First-principles data

TASK gives ordered In$_{0.375}$Ga$_{0.625}$Se$_{0.625}$S$_{0.375}$ (P3m1) a theoretical electronic band gap of 2.0 eV.
DD-PBE0 gives BMg$_{2}$N$_{3}$Zn (P6$_{3}$/mmc) a theoretical electronic band gap of 2.4 eV.
HSE06 gives sodium strontium beryllium fluoride (Na$_{2}$SrBe$_{2}$F$_{8}$) (R$\bar{3}$m) a theoretical electronic band gap of 9.3 eV.
WC predicts that TiCuFeAl (F-43m) has a theoretical electronic band gap of 0.0 eV.
LDA gives ordered Si$_{0.5}$Ge$_{0.375}$Sn$_{0.125}$ (Amm2) (1 GPa) a theoretical electronic band gap of 0.0 eV.
PBEsol predicts that ordered Zn$_{0.5}$Hg$_{0.5}$S$_{0.25}$Se$_{0.75}$ (P3m1) (+2.4% isotropic strain within the (0001) plane) has a theoretical electronic band gap of 0.0 eV.
PBEsol+DMFT gives La4Ni3PtO10 (P-1) (-2% biaxial strain in the (001) plane) (remark: doubtful: the run may have ended in a false, metastable or unconverged electronic or spin state) a theoretical electronic band gap of 1.0 eV.
HISS+SOC predicts that Y4PdAu2Zn (R-3m) (on the lattice of Y4PdCu2Zn) has a theoretical electronic band gap of 0.0 eV.
HSE06@PBE gives Hf$_{3}$N$_{8}$Si$_{3}$ (C2) (+1% biaxial strain parallel to (001), zero out-of-plane strain) a theoretical electronic band gap of 3.1 eV.
r2SCAN predicts that intermetallic Ni$_{6}$IrPt (P4/mmm) (with the lattice vectors of Rh$_{6}$IrPt) has a theoretical electronic band gap of 0.0 eV.
r2SCAN predicts that HfSeTe$_{3}$V (Pm) (with the lattice vectors of HfNbSeTe$_{3}$) has a theoretical electronic band gap of 0.0 eV.
HISS predicts that Cu$_{2}$Lu$_{2}$PbS$_{6}$Sr (Amm2) (ε = +1.5% along [100], all other strain components zero) has a theoretical electronic band gap of 2.9 eV.
Experiment gives P (black phosphorus, Cmce) a band gap of 0.3 eV (direct). HSE06+D3(BJ) gives P (R$\bar{3}$m) (initial structure: C2/m) a theoretical electronic band gap of 0.0 eV.
HSE06 predicts that B2CSe (I-42d) (on the lattice of B2CS) has a theoretical electronic band gap of 1.5 eV.
HLE17 gives CsRbK2Pt2Te4 (C2) (-1% biaxial strain in the (010) plane) a theoretical electronic band gap of 1.2 eV.
HSE06+D3 predicts that C$_{8}$H$_{6}$Se$_{2}$ (P2$_{1}$/c) (with the lattice vectors of C$_{8}$H$_{6}$S$_{2}$) has a theoretical electronic band gap of 3.2 eV.
r2SCAN+rVV10 predicts that CsCl-type CoSi (-4.5% isotropic strain within the (001) plane) has a theoretical electronic band gap of 0.0 eV.
optB88-vdW gives ordered Hf$_{2.5}$Zr$_{0.5}$N (C2) a theoretical electronic band gap of 0.0 eV.
DD-r2SCANH gives Ba$_{3}$BiNa$_{3}$Sb$_{2}$ (P$\bar{6}$2m) (shear strain of +1.2% between the [11$\bar{2}$0] and [0001] directions) a theoretical electronic band gap of 1.5 eV.
AM05 predicts that ordered Ta$_{0.5}$Nb$_{0.5}$N (P$\bar{3}$m1) has a theoretical electronic band gap of 0.0 eV.
Measurements on unstrained O5SiY2 (C2/c) find an optical gap of 6.69 eV (8 K). HSE06 predicts that X2 phase O$_{5}$SiY$_{2}$ (+0.5% isotropic strain within the (010) plane) has a theoretical electronic band gap of 6.5 eV.
B3LYP gives strontium gold zinc antimonide (Sr$_{2}$AuZn$_{2}$Sb$_{3}$) (P6$_{3}$/mmc) (0.5 GPa) (remark: doubtful) a theoretical electronic band gap of 0.2 eV.
PBEsol predicts that AuTaS3 (Cmcm) (at 16 GPa) has a theoretical electronic band gap of 0.0 eV.
M08-HX predicts that spinel ZnGa2O4 (Fd-3m) (+0.5% biaxial strain in the (001) plane) has a theoretical electronic band gap of 7.9 eV.
HSE06 gives GaAl4NAs4 (Imm2) a theoretical electronic band gap of 0.5 eV.
PBEsol0 predicts that ordered Hf$_{0.5}$Zr$_{0.5}$S$_{0.25}$Se$_{1.75}$ (P3m1) (+1.5% isotropic strain within the (0001) plane) has a theoretical electronic band gap of 1.7 eV.
DSH gives C$_{6}$H$_{15}$N$_{3}$O$_{7}$ (P2$_{1}$) (3 GPa) a theoretical electronic band gap of 8.4 eV.
When BaSi2 (orthorhombic, BaSi2 type, Pnma) at ambient pressure is measured, the band gap is 1.3 eV (300 K, indirect; one of two listed values). rMS-RPBEl predicts that orthorhombic BaSi$_{2}$ (4 GPa) has a theoretical electronic band gap of 0.8 eV.
LDA+SOC gives RhCuAl4 (C2/m) a theoretical electronic band gap of 0.0 eV.
HSE06 gives calcium palladium boride (Ca$_{2}$Pd$_{6}$B) (Fm$\bar{3}$m) a theoretical electronic band gap of 0.0 eV.
r2SCAN predicts that sodium lithium silver iodide (NaLi$_{2}$AgI$_{4}$) (Ama2) has a theoretical electronic band gap of 3.3 eV.
HSE06 gives ordered CuIn$_{0.5}$Al$_{0.5}$Se$_{2}$ (Fmm2) a theoretical electronic band gap of 1.2 eV.